Computed values

At the r2SCAN+rVV10 level, La2Pt2In (P4/mbm) shows a bulk modulus K of 92 GPa.

In the lab, MnHg (Pm-3m) shows a volume of 18.38 Å³/atom (diffraction). At the r2SCAN level, B2 MnHg shows a volume per atom of 18.2 Å3/atom.

At the r2SCAN level, tetragonal Hf₅Au₂Zn (P4/nmm, tetragonal) shows a volume per atom of 19.7 Å3/atom.

According to r2SCAN+rVV10, trigonal YInP₂ (P3m1, trigonal) has a total magnetic moment per atom of 0.00 μB/atom.